DFT results

Ge5Sn (P-1, No. 2) by the study of doping limits (r2SCAN+rVV10, against HSE06's band edges) -> lowest Fermi level attainable by p-type doping, referenced to the VBM -1.65 eV, CBM energy minus n-type Fermi-level pinning energy -0.54 eV
Ba2CaNb2O12SrZr2 (R-3, No. 148) by r²SCAN -> enthalpy of formation -3.23 eV atom⁻¹
BeCd2MgS4 (C222_1, No. 20), (110) face by r²SCAN -> E_surf 0.31 J m⁻²
BeCl12Hf4Zr2 (P1, No. 1) by HSE -> calculated smallest direct gap 1.64 eV
MgAu2GeS4 (I-42m) by r²SCAN -> theoretical density 5.84 g/cc, ΔE vs. competing phases 174 meV/atom, E_coh 3.49 eV atom⁻¹
GeLi (P4_2/n, No. 86) by r2SCAN+rVV10 -> average volume per atom 18.2 Å³ per atom; vs experimental value: GeLi (I41/a): volume = 17.23 Å³/atom (293 K, diffraction)
Mg3Pd13Si2 (P4/mmm, No. 123), (113) face by GGA-PBEsol -> work function Φ 4.71 eV
Ag2AlBO4 (I-4, No. 82) by HSE -> calculated smallest direct gap 2.87 eV